Computed values

| Formula | Symmetry | Case | Theory | Remark | Result | lab value |
|---|---|---|---|---|---|---|
| Hg1 N2 Si1 | P3m1 | - | PBE | - | lattice constant a 3.134 Å; lattice constant c 5.958 Å; density 8.410 g/cm³; mean distance to the nearest neighbour 1.863 Å; shortest distance from N to its first shell of neighbours 1.639 Å; longest distance from N to its first shell of neighbours 1.922 Å | - |
| ordered Mg₀.₅Zn₀.₅O | P1 | ordered, space group Cm, 58% unlike pairs | rigid-ion Morse (force field) | - | energy relative to the Pmn21 order 0.472 meV/atom | - |
| Ge1 Sc2 Se2 Te2 | I4̄m2 | - | PBE | - | computed band gap 0.41 eV | - |
| Hf1 Li1 O6 Y1 Zr1 | I4̄ | - | SevenNet-l3i5 (machine-learned potential) | - | formation energy -3.11 eV/atom | - |
| cubic perovskite BaZrO₃ | - | - | r2SCAN | - | electron effective mass 0.50 m_e | - |
| HfZrN2 | C2/m | - | MS2 | doubtful: it includes the strain energy of another functional's geometry | formation energy -1.87 eV/atom | - |
| TaWSi2 | P4/mmm | - | MACE-MPA-0 (machine-learned potential) | without LO-TO splitting | highest zone-center phonon 302 cm-1 | - |
| Cr1 Cu1 O4 | - | nanosheet | PBEsol | - | mean distance to the nearest neighbour 1.820 Å; height between the outermost atoms 2.330 Å; lattice constant a 2.711 Å; lattice constant b 5.950 Å; mean distance from the Cu site to its 6 nearest neighbours 2.126 Å | - |
| Ti4CN3 | Cmmm | +1% biaxial strain in the (100) plane | PBEsol | - | density of states within about 0.2 eV of the Fermi level 0.365 states/eV per atom; energy relative to the unstrained cell 3.522 meV/atom; mean in-plane stress, positive in tension 6.072 GPa | - |
| cubic GaN | - | uniaxial strain ε = +2.25% along [111] | PBE | without LO-TO splitting | highest zone-center phonon 508 cm-1 | unstrained GaN (F-43m): highest zone-centre phonon 552 cm⁻¹ |
| ordered AlTe₀.₂₅Se₀.₃₇₅S₀.₃₇₅ | Cm | -1.5% biaxial strain parallel to (100) | PET-OMAD-S+D3(BJ) (machine-learned potential) | - | volume 23.2 Å³/atom | - |
| Co3 Ni1 Si8 | Pm3̄m | - | r2SCAN | - | density of states within about 0.4 eV of the Fermi level 0.287 states/eV per atom | - |
| wurtzite GaP | - | uniaxial strain ε = +0.5% along [112̄0] | SevenNet-0+D3(BJ) (machine-learned potential) | without LO-TO splitting | highest zone-center phonon 328 cm-1 | unstrained GaP (zinc blende, F-43m): highest zone-centre phonon 367 cm⁻¹ (Raman spectroscopy) |
| ordered In₀.₅Sc₀.₅N | R3m | - | PBEsol | - | static dielectric constant 12.6 | - |
| ordered Zn₀.₅Hg₀.₅Se₀.₇₅Te₀.₂₅ | Pm | - | PBEsol | - | formation energy -0.34 eV/atom | - |
| 211 MAX phase Zr₂AlC | - | - | SevenNet-0 (machine-learned potential) | - | volume 17.6 Å³/atom | - |